Al2InAs3 (Cmc21), -0.75% uniaxial strain along [001] / optB88-vdW / calculated minimum vertical band gap: 1.183 eV
trigonal scandium yttrium aluminum oxide ScYAl2O6 (P-3m1) / GW (G0W0 from PBE) / calculated minimum vertical band gap: 6.155 eV
cubic zinc gallium selenide (Fd-3m) / HSE06 / calculated minimum vertical band gap: 1.551 eV; vs lab value: ZnGa2Se4 (defective stannite, I-42m): band gap 2.32 eV (single crystal, 298 K, optical absorption)
monoclinic NbOBr2I (C2) / evGW0@r²SCAN / calculated minimum vertical band gap: 2.901 eV